Computed values

At the DFT-PBEsol level, ScSb2 (space group P4/nmm) shows a volume per atom of 24.0 Å³ per atom. According to PET-OMat-S (machine-learned potential), WO3 (space group Pm-3m) has a volume per atom of 14.3 Å³ per atom. Experiment gives WO3 (P21/c) a volume of 13.24 Å³/atom (diffraction). According to BEEF-vdW, RhSn (space group Pm-3m) has a volume per atom of 17.7 Å³ per atom. In the lab, RhSn (P213) shows a volume of 16.90 Å³/atom (diffraction). At the DFT-r2SCAN level, Ni12Pt3Fe (space group P4/mmm, No. 123) (at 8 GPa) shows a volume per atom of 11.3 Å³ per atom.